First-principles data

## Cu2GaNi2Zr (#44), -0.5% biaxial strain in the (001) plane
DFT-PBEsol results
calculated E_gap: 0.00 eV

## BaSiTe3 (#2)
DFT (LDA) results
enthalpy of formation: -0.70 eV/atom

## Zr2NbCo2 (Immm)
DFT (LDA) results
N(E) within ~0.2 eV of E_F: 0.921 states/eV per atom

## zinc-blende CdTe (F-43m), +1% biaxial strain in the (110) plane
DFT-PBEsol results
remark: without LO-TO splitting
highest-frequency Γ mode without LO–TO splitting: 139 cm⁻¹
observed: unstrained CdTe (F-43m): highest zone-centre phonon 141 cm⁻¹ (Raman scattering)

## Cr2Sb2Sr (#164)
HSE12s results
remark: without LO-TO splitting
highest-frequency Γ mode without LO–TO splitting: 193 cm⁻¹

## Co2SiZn2 (#164)
DFT-PBEsol results
elastic constant C33: 275.4 GPa
elastic constant C44: 60.91 GPa
direction-averaged Drude plasma frequency: 4.617 eV
ħω_p,ab: 5.165 eV
Drude ħω_p (c-axis component): 3.258 eV
ρ_0λ averaged over transport directions: 12.10 10⁻¹⁶ Ω m²

## Ag3FO4S (#215), at 8 GPa
HSE06+BSE results
binding energy of the first direct exciton: 0.737 eV
RI at 589 nm (incl. excitons): 1.891

## Sc4GaC2Sb (P-6m2)
MACE-MPA-0 (machine-learned potential) results
min. optical phonon freq. at Γ (imag. as negative): 58.78 cm⁻¹

## H6NiSr (#166)
DFT-PBEsol results
remark: without LO-TO splitting
highest-frequency Γ mode without LO–TO splitting: 1991 cm⁻¹

## Al2InLi3Te6 (#82)
DD-r2SCANH results
calculated minimum direct band gap: 3.203 eV

## MgYZn4 (#191)
HISS results
calculated E_gap: 0.00 eV

## F6InKNaRb (#216)
DFT-PBEsol results
remark: doubtful
m_h* (harmonic average over directions): 3.393 m0

## Ag2Al9Cu (#164)
HSE12s results
calculated E_gap: 0.00 eV

## Zr2Cu2GaAl (P-6m2)
PBEsol+SOC results
calculated E_gap: 0.00 eV

## CoIn2SnBi (P3m1)
DFT-HSE06 results
bulk modulus: 57 GPa

## BaSe4TiZn (#125)
r2SCAN+SOC results
average volume per atom: 29.8 A^3/atom